When Al2GaYN4 (Cm, monoclinic) is calculated with LDA, the formation energy is -1.56 eV/atom.
When MoWTe4 (C2/m, monoclinic) ([001] axis strained uniaxially by +0.8%) is calculated with rev-vdW-DF2, the longest distance from Mo to its first shell of neighbours is 2.741 Å and the mean transverse strain is -0.167 %.
When BaSrCa2Ti4O12 (I4/mmm) is calculated with PBE0+D3(BJ)-ATM, the computed band gap is 4.00 eV.
We ran PBEsol on an isolated sheet of GeSb2SeTe3 (uniaxial strain ε_xx = +1%, x ∥ shortest lattice vector) (remark: doubtful: the gap is so narrow that the bands may be crossed or inverted) and found that its computed smallest direct gap is 0.431 eV.
We ran PBE on hercynite (ferrous aluminate) ([110] axis strained uniaxially by +1%) and found that its largest spin moment on one atom is 3.482 μB, its energy relative to the unstrained cell is 0.567 meV/atom and its uniaxial stress, positive in tension is 2.016 GPa.
We ran PBE on PtLa (Cmcm, orthorhombic) and found that its density of states within about 0.2 eV of the Fermi level is 0.760 states/eV per atom and its mean Fermi velocity is 5.269 10⁵ m/s.
We ran LDA on an isolated sheet of NbSSe (remark: doubtful) and found that its work function is 6.04 eV.
We ran PBE+D3 on Al3GaO6 (R3, rhombohedral) and found that its hole mass (harmonic mean over directions) is 1.814 m_e.
We ran MACE-MPA-0 (machine-learned potential) on AlGaN2 (F-43m, cubic) and found that its volume is 11.2 Å³/atom.
We ran rSCAN on B2NAs (P-4m2, tetragonal) (-1% (110) biaxial strain) and found that its volume is 9.4 Å³/atom.
We ran r2SCAN on AlGa2In2Sb5 (Imm2, orthorhombic) ((001)-plane biaxial strain: +3%, cell clamped out of plane) and found that its computed band gap is 0.00 eV.
When SnGe11 (P3m1, trigonal) is calculated with PBEsol, the lattice constant a is 4.050 Å, the lattice constant c is 20.07 Å, the density is 5.344 g/cm³ and the mean distance to the nearest neighbour is 2.477 Å.
We ran PET-OMat-S (machine-learned potential) on W3P (I-42m, tetragonal) and found that its formation energy is -0.09 eV/atom.
When Cu2AsF (P-4m2) is calculated with PET-MAD-S 1.6 (machine-learned potential) (remark: without LO-TO splitting), the highest zone-center phonon is 284 cm-1.
We ran LAK on NbNO (I41md, tetragonal) (+3% (001) biaxial strain) and found that its computed band gap is 1.46 eV. When NbNO (P21/c) is measured, the band gap is 2.1 eV (film).
We ran SCAN on an isolated sheet of SnGeSe4 (strained -2.4% along both in-plane axes) and found that its ionization potential is 5.70 eV.